Simulation summary

Calculations on TiRuO4 (space group P-421m) (+0.5% biaxial strain in the (100) plane) with MACE-MPA-0 (machine-learned potential) yield a ΔE vs. the undeformed cell of 0.290 meV per atom and an average in-plane stress (tensile positive) of 0.858 GPa.
Calculations on AlBN2 (space group Amm2, No. 38) (at 4 GPa) with PBE+D3(BJ) yield a lattice parameter a of 5.762 Å, a length of lattice vector b of 2.758 Å, a lattice constant c of 14.95 Å, a volumetric mass density of 2.760 g/cm³, a mean distance to the closest neighbouring atom of 1.554 Å and a shortest bond length from B to its first coordination sphere of 1.375 Å.
Calculations on K2SrH2I2 (space group P4/mmm, No. 123) (at 4 GPa) with PBE+D3(BJ) (remark: without LO-TO splitting) yield a highest-frequency Γ mode without LO–TO splitting of 1366 cm-1.
With PET-OMat-S (machine-learned potential), we obtain for WAl4 (space group Cm, No. 8) (+1% biaxial strain in the (010) plane) a ΔE vs. the undeformed cell of 2.486 meV per atom and an average in-plane stress (tensile positive) of 2.424 GPa.
Calculations on Y2Sc2GaN5 (space group R3m, No. 160) with PET-OMAD-S (machine-learned potential) yield a V/N of 12.0 Å3/atom.
With optB88-vdW, we obtain for ZrBr (zirconium monobromide) (space group R-3m, No. 166) (remark: doubtful) a N(E) within ~0.2 eV of E_F of 0.157 states/eV per atom.
With r²SCAN, we obtain for CoIrNi2Si4 (space group Pm) a N(E) within ~0.2 eV of E_F of 0.324 states/eV per atom.
Calculations on ScAlN2 (space group R-3m, No. 166) with LDA yield a m_e* of 0.32 mₑ.
Calculations on PbMgCdSn2S5 (space group Amm2, No. 38) with PET-MAD-S 1.6 (machine-learned potential) yield a formation enthalpy of -0.75 eV atom⁻¹.
In experiments on Mg3P2 (Ia-3), the formation enthalpy is -464 kJ/mol (298 K). Calculations on Mg3P2 (space group P-3m1) with r²SCAN yield a formation enthalpy of -0.78 eV atom⁻¹.
With PBE+SOC, we obtain for AlB2-type hafnium diboride a N(E) within ~0.2 eV of E_F of 0.094 states/eV per atom.
With PBE, we obtain for SrCa2F6 (space group I4/mmm, No. 139) (+2% biaxial strain in the (001) plane, other dimensions held) a m_e* of 0.55 mₑ.
Calculations on Ag3VO4 (silver orthovanadate) (space group P-1, No. 2) (+2% biaxial strain in the (001) plane) with HSE06 yield a calculated VBM–CBM gap of 2.10 eV.
With r²SCAN, we obtain for MgCoAu (space group Amm2, No. 38) (at 5 GPa) a magnetization M of 0.58 μB/atom.
Calculations on CdNi2S2O10 (space group Fddd, No. 70) with PBE+U yield a magnetization M of 0.00 μB/atom.
Calculations on BaCaSn2O6 (space group P4/mmm, No. 123) with LDA yield a lattice parameter a of 4.039 Å, a lattice constant c of 8.068 Å, a volumetric mass density of 6.445 g/cm³, a mean distance to the closest neighbouring atom of 2.173 Å, a shortest bond length from O to its first coordination sphere of 1.982 Å and a maximum distance from O to its first-shell neighbors of 2.052 Å.
Calculations on WCu (space group R-3m) with LDA yield a calculated VBM–CBM gap of 0.00 eV.
Calculations on Al2Ru (space group Fm-3m, No. 225) with PBE yield a wavenumber of the lowest-lying optical phonon at the Brillouin zone centre (negative if imaginary) of 252.8 cm-1.
With LDA, we obtain for Al4Se3S (space group P3m1) a V/N of 23.2 Å3/atom.
With PBE, we obtain for HfTiN2 (space group Pmmn) (-1.5% biaxial strain in the (001) plane) a N(E) within ~0.2 eV of E_F of 0.360 states/eV per atom, a ΔE vs. the undeformed cell of 8.764 meV per atom and an average in-plane stress (tensile positive) of -8.833 GPa.
Calculations on CdTiP2 (space group R3m, No. 160) with LAK yield a m_e* of 1.06 mₑ.
With SCAN, we obtain for TaNbCN (space group Pmm2, No. 25) a N(E) within ~0.2 eV of E_F of 0.497 states/eV per atom.
With PBEsol+D3(BJ), we obtain for As3N5 (space group Imm2, No. 44) (+2.4% biaxial strain in the (100) plane) a m_e* of 0.29 mₑ.
Measurements on Ba2YNbO6 (Fm-3m) find a band gap of 3.8 eV (powder, diffuse reflectance). With HSE06@PBE, we obtain for Ba2YNbO6 (BYNO) (space group P4/mmm, No. 123) a calculated VBM–CBM gap of 2.24 eV.